{"compound": "baddeleyite-type TiO₂", "space_group": "No. 14", "system": "(001) face, 4.9 Å slab", "method": "PBEsol", "remark": "doubtful: the cells may differ in a second way, such as a distortion that only some of them made, so their differences needn't come from the stated change", "ionization potential (IP) [eV]": 7.49, "expt.": "TiO2 (P42/mnm): ionisation energy 7.36 eV (single crystal, (001) face, photoelectron spectroscopy)"}